Computed values

formula	space group	case	method	calculated smallest direct gap [eV]	measured
magnesium zinc oxide (MgZn<sub>2</sub>O<sub>3</sub>)	Cmc2<sub>1</sub>, #36	-1.6% uniaxial strain along [010]	LDA	1.331	MgZn2O3 (alloy, P63mc): band gap 3.99 eV (film, optical transmission)